Within r²SCAN+rVV10, Tl$_2$Mn$_3$S$_4$ (space group Ibam) is found to have a calculated least direct gap of 1.76 eV.
Within r²SCAN+U, CeBe$_3$Ta$_4$O$_{12}$ (space group P$\bar{1}$) (remark: the magnetic order is undecided) is found to have a net magnetic moment of 0.00 μB per atom.
Pa$_2$ZrO$_6$S (space group P$\bar{3}$m1) was studied in r²SCAN+rVV10, where its volume equals 14.7 Å³ per atom.
YPtIn (space group P$\bar{6}$2m) was studied in DFT (r2SCAN), where its net magnetic moment equals 0.00 μB per atom.
Within r²SCAN+U, Fr$_2$BeVF$_6$ (space group Pmc2$_1$) is found to have a density of 5.19 g/cm³ and an energy above competing phases of 41 meV/atom.
InCl (space group Pnma) was studied in DFT (PBE), where its volume equals 31.2 Å³ per atom. When InCl (P213) is measured, the volume is 29.56 Å³/atom (diffraction).
Within DFT (r2SCAN), double perovskite LiPr$_2$IrO$_6$ (remark: 4f moments left out; the magnetic order is undecided) is found to have a largest atomic moment of 0.83 μB, a magnetisation of 0.19 T and a lead of parallel spins over the best other order of -4 meV per magnetic atom.
SrCuCrF$_7$ (space group C2/c) was studied in hybrid DFT (HSE06), where its calculated band gap equals 4.25 eV.
Within vdW-DF3-opt2, BiCdO2Br (space group Cmcm) is found to have a density of 7.48 g/cm³ and an energy above competing phases of 46 meV/atom.
KOs$_2$O$_5$(OH) (space group C2) was studied in r²SCAN+rVV10, where its net magnetic moment equals 0.00 μB per atom.
Within DFT (r2SCAN), Ta$_2$O$_5$ (space group Pmmm) is found to have a net magnetic moment of 0.00 μB per atom.
Within DFT (r2SCAN), KCu$_3$RuSe$_4$ (space group P2) is found to have a formation energy of -0.37 eV per atom.
Within an optimally tuned hybrid, antifluorite Na$_2$O is found to have a calculated band gap of 4.90 eV.
Within r²SCAN+rVV10, Y$_8$Ge$_3$I$_8$ (space group P$\bar{1}$) is found to have a formation energy of -1.36 eV per atom.
Within DFT (r2SCAN), LaCoGe (space group P4/nmm) (non-spin-polarized) is found to have a volume of 20.7 Å³ per atom. Measurements on LaCoGe (P4/nmm) find a volume of 20.60 Å³/atom (diffraction).
Within DFT (PBE), NaBiS2 (space group C2/c) is found to have a density of 4.99 g/cm³, an energy above competing phases of 23 meV/atom and a cohesive energy of 3.17 eV/atom.
Hf2NiO6Sr (space group C2/m) was studied in r²SCAN+U, where its formation energy equals -3.14 eV per atom.
Within DFT (r2SCAN), AgAu (space group Pmma) is found to have a calculated band gap of 0.00 eV.
BaCaP$_2$Se$_6$ (space group P2$_1$) was studied in r²SCAN+rVV10, where its formation energy equals -1.13 eV per atom.
Within r²SCAN+rVV10, CuScWCl$_7$ (space group P$\bar{1}$) is found to have a calculated least direct gap of 1.71 eV.
Within DFT (PBEsol), Ti3HgO (space group Pm-3m) is found to have a volume of 14.0 Å³ per atom.
Within a test of r²SCAN+rVV10's magnetic order (no splitting calculated), VS$_2$I$_2$ (space group P$\bar{1}$) is found to have a mean altermagnetic splitting in HSE06 of 0.000 eV.
Within r²SCAN+U, Cs$_2$MnO$_3$ (space group Imma) is found to have a density of 4.86 g/cm³.
Within DFT (PBE), C14 Laves phase GdOs$_2$ is found to have a net magnetic moment of 2.27 μB per atom. When it is measured, the saturation moment per atom is 2.24 μB.